Simulation summary

When Ca2Cu2AsBi [Amm2, No. 38] is calculated with hybrid DFT (HSE06), the volume per atom is 22.7 A^3/atom.

When Ca2Pd2Cu [Immm, No. 71] is calculated with PET-OMAD-S (machine-learned potential), the volume per atom is 20.0 A^3/atom.

When SiS2 [P3221, No. 154] (under an applied pressure of 1.5 GPa) is calculated with DFT (r2SCAN), the volume per atom is 20.9 A^3/atom. As measured, SiS2 (I-42d) at ambient pressure has a volume of 21.34 Å³/atom (diffraction).

When Ba2LaRuO6 [R-3] is calculated with GAM (remark: not the ground state), the volume per atom is 16.3 A^3/atom. When Ba2LaRuO6 (P-1) is measured, the volume is 15.59 Å³/atom (diffraction).

When FrCsTiCl6 [F-43m, No. 216] is calculated with r2SCAN+D3(BJ)-ATM, the volume per atom is 30.5 A^3/atom.

When Cs2K2OI2 [I4/mmm, No. 139] is calculated with DFT (PBEsol), the volume per atom is 38.6 A^3/atom.

We ran r2SCAN+D3(BJ)-ATM on MgY2F8 [C2/m] and found that its volume per atom is 12.8 A^3/atom.

We ran PET-MAD-S 1.6+D3(BJ) (machine-learned potential) on WMoS3Se [P3m1, No. 156] and found that its volume per atom is 18.5 A^3/atom.

When Sr2SbI [R-3m, No. 166] is calculated with hybrid DFT (HSE06), the volume per atom is 40.4 A^3/atom.

We ran hybrid DFT (HSE06) on α-TiPd ((100)-plane biaxial strain: +2.4%) and found that its volume per atom is 15.7 A^3/atom. As measured, unstrained TiPd (Pm-3m) has a volume of 16.08 Å³/atom (diffraction).

We ran DFT (PBEsol) on Zr2Au3 [P4/nmm] and found that its volume per atom is 18.7 A^3/atom.

We ran B1WC on Rb2TlRhF6 [Fm-3m, No. 225] and found that its volume per atom is 18.6 A^3/atom.

When MgSc3Cu2 [P4/mmm, No. 123] is calculated with PET-MAD-S 1.6 (machine-learned potential), the volume per atom is 19.1 A^3/atom.

When MoAl4 [R-3m, No. 166] is calculated with hybrid DFT (HSE06), the volume per atom is 15.9 A^3/atom.

When Mg2Zn4Se3S2Te [P1, No. 1] is calculated with DFT-LDA, the volume per atom is 22.4 A^3/atom.

We ran DFT-LDA on Y2AlN3 [Immm, No. 71] ((010)-plane biaxial strain: +1.6%) and found that its volume per atom is 12.6 A^3/atom.